Calculated properties

Ti$_2$Mg$_2$SrO$_7$ in Imm2, No. 44, at 12 GPa; HSE06; atomic volume 10.3 Å³/atom
Al in R-3m; PBEsol; atomic volume 23.2 Å³/atom; vs lab value: Al (Fm-3m): volume 16.60 Å³/atom (diffraction)
ordered Mo$_{0.75}$W$_{0.25}$C in Cm, No. 8; r2SCAN; atomic volume 11.3 Å³/atom
Ti3Mg2 in R-3m, -1.6% biaxial strain in the (0001) plane; PBEsol; atomic volume 17.9 Å³/atom
Al$_2$GaP$_3$ in C222$_1$, No. 20; PBEsol; atomic volume 20.4 Å³/atom
Nb$_2$Mg$_3$O$_8$ in C2/m, No. 12, uniaxially strained by -3% along [001]; LDA; atomic volume 11.3 Å³/atom
Zn$_2$Ag$_2$MgSr in P$\bar{3}$m1, No. 164; PET-OMAD-S (machine-learned potential); atomic volume 21.0 Å³/atom
GaZnScO$_4$ in Imma, No. 74; r2SCAN; atomic volume 11.1 Å³/atom
Y2ScInN4 in Pmm2, -1.2% uniaxial strain along [001]; MACE-MPA-0+D3(BJ) (machine-learned potential); atomic volume 13.1 Å³/atom
PdRuNb in P6$_3$/mmc, No. 194; LDA; atomic volume 14.8 Å³/atom
Zn$_2$Mg$_3$S$_3$Se$_2$ in R3m, No. 160; CHGNet 0.3.0 (machine-learned potential); atomic volume 23.5 Å³/atom
ordered W$_{0.5}$Mo$_{0.5}$O$_3$ in R3m, No. 160, at 4 GPa; PBEsol; atomic volume 13.6 Å³/atom
PtHf$_2$S$_5$Se in P3m1, No. 156, uniaxially strained by +2% along [1$\bar{1}$00]; r²SCAN+D3(BJ); atomic volume 21.7 Å³/atom
ordered ScTe$_{0.5}$S$_{0.5}$ in R$\bar{3}$m, No. 166; PBEsol; atomic volume 20.5 Å³/atom
Cu$_2$Mo in R$\bar{3}$m, No. 166; r2SCAN; atomic volume 13.2 Å³/atom
cubic perovskite VRbF$_3$; PBEsol; atomic volume 14.2 Å³/atom; vs lab value: volume 14.63 Å³/atom (diffraction)
Ga$_3$PSb$_2$ in P3m1, No. 156; PBEsol; atomic volume 25.6 Å³/atom
In2AlGa3N6 in P1; GFN1-xTB (tight binding); atomic volume 14.0 Å³/atom
In$_4$HgSb$_4$S in R3m, No. 160; AM05; atomic volume 33.2 Å³/atom
MoHfSi in P$\bar{6}$2m, No. 189; BEEF-vdW; atomic volume 16.6 Å³/atom
ordered In$_{0.75}$Ga$_{0.25}$Sb in R3m, No. 160; PBEsol; atomic volume 33.1 Å³/atom
BaGaSi in P-6m2; HSE06; atomic volume 26.7 Å³/atom
GaSc$_2$N$_3$ in Cmcm, No. 63; PBEsol; atomic volume 10.7 Å³/atom
beta-elemental tin, uniaxially strained by -1% along [001]; PET-MAD-S 1.6 (machine-learned potential); atomic volume 27.4 Å³/atom; vs lab value: unstrained Sn (I41/amd): volume 27.06 Å³/atom (298 K, diffraction)
In2SnS in I-42d, +2.25% uniaxial strain along [110]; PBEsol+D3; atomic volume 29.8 Å³/atom
ZnNiPdCa$_2$ in Imm2, No. 44, at 5 GPa; HSE12; atomic volume 19.2 Å³/atom
Ga$_6$N$_5$As in P31m, No. 157; PET-OMat-S (machine-learned potential); atomic volume 13.3 Å³/atom
ScTlSSe in P-6m2; optB88-vdW; atomic volume 24.8 Å³/atom
Ir$_4$Ti$_3$HfY$_2$ in C222, No. 21, uniaxially strained by +1.6% along [100]; PBEsol; atomic volume 19.5 Å³/atom
InPt$_5$Ge in P4/mmm, No. 123; AM05; atomic volume 16.0 Å³/atom
cubic tin monophosphide; PET-OMAD-S (machine-learned potential); atomic volume 20.9 Å³/atom
PtCs$_2$H$_2$ in I4/mmm, No. 139; PET-MAD-S 1.6 (machine-learned potential); atomic volume 25.9 Å³/atom